Computed values

TlKCl2 (R3m), (11-20) surface plane, 4.3 Å film
functional: r²SCAN
surface energy: 0.2 J/m²

ZrTe5 (Cmcm), Co substituting for Zr, 1 in 6
functional: r2SCAN+rVV10
remark: doubtful
substitution energy: 4.7 eV

Ti2TaSr3O9 (P-3m1), neutral antisite Ta on the Sr sublattice (site 1 of 2), 45-atom cell
functional: rev-vdW-DF2
density of states within about 0.4 eV of the Fermi level: 0.233 states/eV per atom

In3Sc4N7 (Imm2), O substituting for N (site 3 of 7), 1 in 14
functional: GGA-PBEsol
substitution energy: -2.4 eV

In4CuNi (P4/mmm), (101) surface plane, 3.6 Å film
functional: HSE
calculated band gap: 0.0 eV

Zn2IrY8 (C2/m), (110) surface plane, 9.6 Å film
functional: PET-OMat-S (machine-learned potential)
surface energy: 0.9 J/m²

inverse Heusler GaNiFe2
functional: r²SCAN
net moment: 1.3 μB per atom
measured: saturation moment per atom 1.222 μB (inverse Heusler, Hg2CuTi type, SQUID magnetometry)

Li2CsH3O3 (P2_1/m), Rb substituting for Cs, 1 in 4
functional: HSE
lattice constant a: 6.355 Å
lattice constant b: 5.269 Å
lattice constant c: 6.380 Å
mean distance from the doped site to its 28 nearest neighbours: 3.261 Å
change in volume per atom: -2.934 %

Ga6InAs6Sb (Cm), neutral antisite In on the Ga sublattice (site 1 of 6), 42-atom cell, from the pure elements
functional: r²SCAN
defect formation energy: 0.5 eV

Bi3Te2Se (P-3m1), neutral antisite Te on the Se sublattice, 36-atom cell, from the pure elements
functional: BEEF-vdW
remark: doubtful: it includes the strain energy of another functional's geometry
defect formation energy: 0.6 eV

LaLiGe2 (Pnma), (001) surface plane, 5.4 Å film
functional: r2SCAN+SOC
electron affinity: 3.0 eV

2H-NbTe2 (P63/mmc), neutral Nb vacancy, 24-atom cell, Te-rich
functional: mBEEF
remark: doubtful: it includes the strain energy of another functional's geometry
defect formation energy: 1.2 eV

La3Ga3Al8 (Immm), Hg substituting for Ga (10-fold site), 1 in 9
functional: r²SCAN
remark: doubtful: it includes the strain energy of another functional's geometry
substitution energy: 0.2 eV

Cd5PbS3Se3 (Cm), neutral Li at an interstitial site, 36-atom cell, from the pure elements
functional: GGA-PBEsol
remark: doubtful: it includes the strain energy of another functional's geometry
defect formation energy: -0.6 eV

SiCO4 (P1)
functional: SevenNet-0 (machine-learned potential)
energy of formation: -1.8 eV per atom

AlGa3As2Sb2 (P1), Si substituting for Ga (site 2 of 3), 1 in 12
functional: r²SCAN
lattice constant a: 4.193 Å
lattice constant b: 7.265 Å
lattice constant c: 7.254 Å
mean distance from the doped site to its 4 nearest neighbours: 2.528 Å
change in volume per atom: 0.279 %